DFT-PBE run on SnSi2O6 in C2, (001)-plane biaxial strain: +1.6%, cell clamped out of plane finished: mean electron effective mass = 0.59 m_e
LAK run on Hf2TiSiO8 in I-4m2 finished: hole mass (harmonic mean over directions) = 4.658 m_e
PBEsol+D3 run on CaCd2As2 in P-3m1, (0001)-plane biaxial strain: -1.5%, cell clamped out of plane finished: mean electron effective mass = 0.06 m_e
DFT-PBE run on Sn4Ge3 in C2/m, +1.2% biaxial strain in the (010) plane finished: volume = 25.6 Å³/atom
DFT-PBEsol run on CsKF2 in R-3m, 2 GPa finished: shear modulus (Hill average) = 15.89 GPa, Young's modulus (Hill average) = 41.90 GPa, elastic constant C11 = 58.18 GPa, elastic constant C12 = 24.66 GPa, elastic constant C13 = 31.77 GPa
DFT-PBEsol run on Cd4Mg2S3Se3 in P3m1 finished: volume = 25.6 Å³/atom
PBE0@PBE run on Zr3N2O3 in Cmcm finished: calculated smallest direct gap = 5.157 eV
r²SCAN+SOC run on BaCaTi2O6 in Fm-3m, +1.5% equibiaxial strain in (111) (remark: doubtful: the result may have an error that comes from the set-up or the analysis) finished: hole mass (harmonic mean over directions) = 1.230 m_e
PBE0@PBE run on GaAlO3 in P1, cell parameters taken from InAlO3 finished: calculated band gap = 4.01 eV; vs lab value: GaAlO3 (alloy, R-3c): band gap 6.45 eV (film, XPS energy-loss onset)
DFT-r2SCAN run on In3Te2S in P-3m1 finished: volume = 27.7 Å³/atom
AM05 run on HfGeO4 in R-3m finished: mean electron effective mass = 0.38 m_e
DFT-PBE run on Cd in Fm-3m finished: density of states within about 0.2 eV of the Fermi level = 0.384 states/eV per atom, elastic constant C11 = 63.61 GPa, elastic constant C12 = 33.20 GPa, elastic constant C44 = -3.05 GPa
MACE-MPA-0+D3(BJ) (machine-learned potential) run on ZrTiO4 in I-4m2, -3% biaxial strain in the (001) plane finished: energy relative to the unstrained cell = 19.33 meV/atom, mean in-plane stress, positive in tension = -7.850 GPa
DFT-PBE run on L12 PdFe3, without spin polarization finished: volume = 11.5 Å³/atom; vs lab value: PdFe3 (Pm-3m): volume 13.91 Å³/atom (diffraction)
MACE-MPA-0 (machine-learned potential) run on InGaAsBi in Cm finished: shear modulus (Hill average) = 15.53 GPa, Young's modulus (Hill average) = 41.40 GPa, Poisson's ratio (Hill average) = 0.333, longitudinal speed of sound in a polycrystal = 3.159 km/s, transverse speed of sound in a polycrystal = 1.582 km/s, elastic Debye temperature = 167.6 K
DFT-PBE run on 8H-ZnS, +1.5% strain applied along the [0001] axis finished: volume = 20.3 Å³/atom; vs lab value: unstrained ZnS (8-layer polytype, P63mc): volume 19.71 Å³/atom (diffraction)